How well do first-principles methods describe NaZnSb (P4/nmm)?

Lattice thermal conductivity at 300 K. Calculations give 1.5 W/(m K) with Boltzmann equation in PET-MAD (on a structure that the potential relaxed and DFT didn't), by the Boltzmann equation in a learned potential. Experiment gives 1.5 W/(m K) (thermal conductivity, polycrystal, 100% dense, 295 K, less the electrons' part, total less Wiedemann-Franz part).